Simulation summary

CuBiO2 (C2/c, #15)
functional: r²SCAN
volume per atom: 18.0 Å³/atom

CaSn2Bi (Cmcm), (041) surface
functional: r2SCAN+rVV10
workfunction: 3.97 eV

Hf25Pd3Ge12 (P-31m)
functional: r²SCAN
B_0: 141 GPa

Ga3CuTeS4 (P1, #1)
functional: r²SCAN
volume per atom: 22.1 Å³/atom

MoTb2Si2 (C2/m, #12)
functional: r²SCAN
B_0: 103 GPa

Ag3Mg2La3LiAs6 (P31m, #157)
functional: r²SCAN
D_calc: 5.84 g/cm3
formation energy ΔE_cp relative to the most competing phases: 23 meV atom⁻¹
crystal binding energy relative to isolated atoms: 3.83 eV/atom
N(E_F): 0.29 per eV per atom

ordered CaSn1.5Ge0.5P2 (R-3m, #166)
functional: r²SCAN
mean surface energy of the equilibrium morphology: 0.27 J/m2
percentage of total facet area from the dominant form in the equilibrium morphology: 54 %
flatness of the equilibrium crystal shape: 2.33
elongation of the Wulff shape: 1
sphericity of the equilibrium crystal shape: 0.76
formation energy ΔE_f for a 5 nm crystallite: -0.495 eV/atom

Ba8V15ReO64Se8 (Pm, #6)
functional: r²SCAN
volume per atom: 14.2 Å³/atom

Sm3Sc(HO2)(SeO4)4(OH)3·4H2O (P1, #1)
functional: derived from HSE06, and from the study of self-trapping (r2SCAN+rVV10, with the carrier's self-interaction removed), with any spin-orbit correction
remark: 4f levels left out
calculated bandgap with any SOC correction, minus the depth of the hole polaron level: 1.59 eV

Zn4Be7Cu (R3m, #160)
functional: r²SCAN
formation energy per atom: 0.02 eV/atom

RaBa3O4 (Pm-3m)
functional: LDA
volume per atom: 20.6 Å³/atom

CeNbO4 (I41/a)
functional: r2SCAN+U
volume per atom: 13.8 Å³/atom
measured: CeNbO4 (C2/c): volume 13.52 Å³/atom (diffraction)